Formula, Symmetry, Functional, Remark, Result, measured
Heusler InCu₂Tm, -, DFT (PBEsol), -, enthalpy of formation -0.25 eV/atom, -
In2AlBN4, Pm, DFT (PBEsol), -, electron band mass 0.20 mₑ, -
cubic CrLaO₃, -, DFT (PBE), not the ground state; doubtful, largest on-site spin moment 2.644 μB, "CrLaO3 (Pnma): ordered moment = 2.49 μB (powder, for Cr, neutron diffraction)"
ordered GeS₀.₁₂₅Se₀.₈₇₅, Pm, rev-vdW-DF2, -, hole effective mass (harmonic mean over directions) 0.431 mₑ, -